VHfO$_4$ in Pc by DFT-LDA -> magnetization M 0.2 μB per atom
AlCu$_2$V$_6$Ca$_3$ in C2/m by GGA-PBE -> magnetization M 0.0 μB per atom
Co$_7$MgO$_8$ in Cm by r2SCAN meta-GGA -> magnetization M 0.2 μB per atom
NiPt$_2$Fe in P4/mmm by GGA-PBE -> magnetization M 1.2 μB per atom
dwornikite (H$_2$NiSO$_5$), +2% uniaxial strain along [001], other dimensions held by GGA-PBE -> magnetization M 0.2 μB per atom
CoAgCu2 in P4/mmm, at 7.5 GPa by GGA-PBE -> magnetization M 0.4 μB per atom
MnNaKF$_6$ in P321 by r2SCAN meta-GGA -> magnetization M 0.3 μB per atom
VTiO$_3$ in R3c, on the lattice of CrVO3 by HSE06 hybrid DFT -> magnetization M 0.2 μB per atom
MnRbTe$_2$ in I-4m2, +1% biaxial strain in the (100) plane by GGA-PBE -> magnetization M 1.0 μB per atom
Co in Fm-3m by r2SCAN meta-GGA -> magnetization M 1.8 μB per atom [experiment: net moment = 1.75 μB/atom (extrapolated to 0 K, by extrapolation from cubic alloys)]
NiCoFe$_2$ in P4/mmm, -0.5% biaxial strain in the (001) plane by DFT-LDA -> magnetization M 1.1 μB per atom
FeHgNa$_2$F$_7$ in Ima2 by PBE+U -> magnetization M 0.0 μB per atom
MnNBr in P-6m2 by GGA-PBE (remark: not the ground state) -> magnetization M 1.3 μB per atom
In$_2$Ru$_3$Mn$_3$C$_2$ in Pmmm by GGA-PBE (remark: not the ground state) -> magnetization M 0.8 μB per atom
fcc Ni by GGA-PBE -> magnetization M 0.6 μB per atom [experiment: saturation moment per atom = 0.6 μB (bulk value)]
VTaCN in Pmm2 by rVV10 -> magnetization M 0.0 μB per atom
NiCrTe$_2$ in R3m by BLYP (remark: doubtful) -> magnetization M 0.7 μB per atom
NiFe$_2$Mn in C2/m, +2% biaxial strain in the (001) plane, other dimensions held by GGA-PBEsol (remark: doubtful) -> magnetization M 0.5 μB per atom
B2 PdMn by r2SCAN meta-GGA (remark: not the ground state) -> magnetization M 2.3 μB per atom
SnNiMn$_5$Ge in Amm2, -0.5% uniaxial strain along [001] by GGA-PBE -> magnetization M 1.1 μB per atom
Zr2Fe3Ge in P63/mmc by GGA-PBE -> magnetization M 0.7 μB per atom
VCrS$_4$ in P-6m2, +0.75% biaxial strain in the (0001) plane by PBE+D3(BJ) -> magnetization M 0.1 μB per atom
ReMo$_2$TiS$_8$ in P3m1 by DFT-LDA -> magnetization M 0.0 μB per atom
Co$_7$W in P4/mmm by vdW-DF-C09 -> magnetization M 1.0 μB per atom
Sr2ZrRuO6 in I4/m by DFT-LDA -> magnetization M 0.2 μB per atom
CoNaF$_3$ in Cmcm by WC -> magnetization M 0.6 μB per atom
VGe$_2$Bi in R3m by rev-vdW-DF2 -> magnetization M 0.4 μB per atom
Bh PtCo in P-6m2, at 4 GPa by GGA-PBEsol -> magnetization M 1.1 μB per atom [experiment: PtCo (tetragonal, P4/mmm) at ambient pressure: saturation moment per atom = 1.18 μB]
TaTiPb$_2$O$_6$ in P4/mmm, on the lattice of Ba2TiTaO6 by GGA-PBE -> magnetization M 0.1 μB per atom
L12 Pd$_3$Mn by GGA-PBE -> magnetization M 1.1 μB per atom
VOCl in Pmmn, -0.8% biaxial strain in the (001) plane by vdW-DF2 -> magnetization M 0.7 μB per atom
NiCoFe$_4$ in Pm by DFT-LDA -> magnetization M 2.0 μB per atom